Simulation summary

| compound | space group | theory | shear modulus of elasticity [GPa] | Young's modulus E [GPa] | Poisson's coefficient ν | volumetric mass density [g/cm³] | bulk modulus of elasticity [GPa] | universal anisotropy index A^U | observed |
|---|---|---|---|---|---|---|---|---|---|
| CrPdPt6 | P4/mmm | r2SCAN | 78.2 | 212 | 0.35 | 18.4 | 243 | 0.22 | - |
| La5Cu4AuAl15 | I4mm | r2SCAN | 56.8 | 140 | 0.23 | 5.19 | 86.9 | 0.32 | - |
| YCuS2 | Pnma | r2SCAN | 31.8 | 84.0 | 0.32 | 4.34 | 77.0 | 0.41 | - |
| Co9Ge4B2 | I-42m | r2SCAN | 93.8 | 244 | 0.30 | 8.73 | 207 | 0.01 | - |
| Sc5CoZn4 | P4/mmm | r2SCAN | 53.4 | 133 | 0.24 | 5.05 | 84.9 | 0.72 | - |
| CoCr3P6Te2O24 | P1 | r2SCAN+U | 39.7 | 96.9 | 0.22 | 3.82 | 56.5 | 0.77 | - |
| WCr4Ir | F-43m | r2SCAN | 108 | 288 | 0.33 | 12.9 | 279 | 0.99 | - |
| ZrCuAuAl | P63mc | r2SCAN | 63.1 | 165 | 0.31 | 9.30 | 144 | 0.02 | - |
| β-LiFePO4 | - | r2SCAN+U | 56.1 | 145 | 0.29 | 3.70 | 117 | 0.18 | LiFePO4 (olivine, Pnma): density = 3.6 g/cm³ (theoretical (X-ray) density), bulk modulus = 99 GPa (powder, 300 K, equation of state from X-ray diffraction) |
| Sc6ZrIn | P4/mmm | r2SCAN | 35.7 | 90.1 | 0.26 | 4.15 | 63.4 | 1.6 | - |
| rhombohedral SbI3 | R-3 | r2SCAN+rVV10 | 7.7 | 19.4 | 0.25 | 5.07 | 12.9 | 0.71 | density = 4.93 g/cm³ (trigonal (red), AsI3 type, powder, 298 K, X-ray density) |
| CaLaAsSe | R3m | r2SCAN+rVV10 | 37.3 | 92.1 | 0.24 | 4.93 | 58.2 | 0.38 | - |
| ScPdGa2 | Cmcm | r2SCAN | 55.1 | 143 | 0.30 | 7.19 | 118 | 0.62 | - |
| NbCo2Zn | Fm-3m | r2SCAN | 99.4 | 252 | 0.27 | 8.82 | 179 | 0.54 | - |
| Sc5Rh6Cu | Immm | r2SCAN | 60.0 | 159 | 0.33 | 7.94 | 155 | 0.02 | - |
| Rb2CaThSe4 | P2/m | r2SCAN+rVV10 | 21.7 | 54.3 | 0.25 | 4.92 | 36.6 | 0.66 | - |
| YSc3Al4 | Pmma | r2SCAN | 48.9 | 121 | 0.24 | 3.39 | 76.3 | 1.1 | - |
| CaPt2AlSn | P4/nmm | r2SCAN | 18.1 | 51.3 | 0.41 | 9.44 | 92.2 | 2.8 | - |
| Y3Sc3IrGe2 | Amm2 | r2SCAN | 50.3 | 126 | 0.25 | 5.97 | 84.7 | 0.36 | - |
| KCoPO4·H2O | Pc | r2SCAN+U | 26.1 | 67.3 | 0.29 | 3.18 | 51.7 | 0.96 | - |
| Sr2AuIn6 | P-3m1 | r2SCAN | 15.6 | 42.1 | 0.35 | 7.26 | 46.4 | 0.22 | - |
| Y4PdAu3 | Pmm2 | r2SCAN | 23.9 | 66.0 | 0.38 | 9.31 | 88.4 | 1.7 | - |
| LaMg2Al | Cmcm | r2SCAN | 33.0 | 80.3 | 0.22 | 3.51 | 45.7 | 1.2 | - |
| Sc4RhAg3 | P4/mmm | r2SCAN | 29.5 | 80.5 | 0.37 | 6.61 | 100 | 1.4 | - |